First-principles data

We ran r²SCAN+rVV10 on ordered K0.5Na2.5Bi in I41/amd, No. 141 and found that its average volume per atom is 28 Å³ per atom.
We ran r2SCAN meta-GGA on BiHSr2 in P4/nmm, No. 129 and found that its magnetic moment per atom is 0.0 Bohr magnetons per atom.
When MnSi4V in P4/mmm, No. 123 is calculated with r2SCAN meta-GGA, the modulus of rigidity is 138 GPa and the Young's modulus (Y) is 330 GPa.
We ran r2SCAN meta-GGA on Li2Ga7 in C2/m and found that its D_calc is 4.91 g/cm3, its formation energy with respect to competing phases is -25 meV per atom and its energy of cohesion is 2.79 eV atom⁻¹.
When BaCsSb in F-43m, No. 216 is calculated with r²SCAN+rVV10, the calculated Eg (direct) is 1.25 eV.
When BaFeLaO6Pb in P21, No. 4 is calculated with r²SCAN+U, the formation energy is -2.4 eV atom⁻¹.
When T2-Al2C2Mg is calculated with DFT (PBE), the calculated energy gap is 1.7 eV.
We ran G0W0 with spin-orbit coupling on BrMoS in F-43m, No. 216 and found that its calculated energy gap is 1.7 eV.
When Mn2O5V in C2/c, No. 15 is calculated with r²SCAN+U, the formation energy with respect to competing phases is 35 meV per atom.
We ran r2SCAN meta-GGA on Lu2S4SeZr in Cm, No. 8 and found that its formation energy is -2.1 eV atom⁻¹.
We ran HSE06+D3 on C4N4Te4 in C2/m, No. 12 and found that its formation energy is 0.6 eV atom⁻¹.
We ran HSE06 hybrid DFT on Fe4Mo2O13 in P312, No. 149 and found that its HSE06 band gap is 1.53 eV.
We ran r2SCAN meta-GGA on Cu2F5Rb in Pmc21, No. 26 and found that its maximum local moment m_max is 0.72 μ_B, its magnetic polarization J is 0.00 T and its energetic preference for ferromagnetism over the lowest-lying alternative ordering is -75 meV per magnetic atom.
When ordered LiGa0.5Al0.5O2 in P2/m, No. 10 is calculated with DFT (PBE), the D_calc is 4.15 g/cm3, the formation energy with respect to competing phases is 55 meV per atom and the energy of cohesion is 5.03 eV atom⁻¹.
Measurements on ZnP2O6 (phase not stated) find a formation enthalpy of -497.9 kcal/mol (single crystal, 298.15 K). We ran r2SCAN meta-GGA on ZnP2O6 in P21 and found that its formation energy is -2.2 eV atom⁻¹.
We ran HSE06 hybrid DFT on CaCrP in P4/nmm, No. 129 and found that its HSE06 band gap is 0.10 eV.
In the lab, O2Os (P42/mnm) shows a volume of 10.75 Å³/atom (diffraction). When O2Os in P21/c, No. 14 is calculated with DFT (PBEsol), the average volume per atom is 10 Å³ per atom.
When Na2O4Tc in Fd-3m, No. 227 is calculated with r2SCAN meta-GGA, the average volume per atom is 13 Å³ per atom.
When LaOsP in P4/nmm, No. 129 (without spin polarization) is calculated with DFT (PBE), the average volume per atom is 22 Å³ per atom.
We ran r²SCAN+U on AgCsF6Mn in F-43m, No. 216 and found that its D_calc is 4.36 g/cm3 and its formation energy with respect to competing phases is 34 meV per atom.
We ran r²SCAN+D4 on (POBr3)(P4O9) in Cm and found that its magnetic moment per atom is 0.0 Bohr magnetons per atom.
When chalcopyrite As2BeSi is calculated with HSE06 hybrid DFT, the calculated energy gap is 1.6 eV.
We ran r2SCAN meta-GGA on spinel S4Y2Zn and found that its average volume per atom is 24 Å³ per atom.
We ran r²SCAN+rVV10 on Ca3F3N in Pm-3m, No. 221 and found that its magnetic moment per atom is 0.0 Bohr magnetons per atom.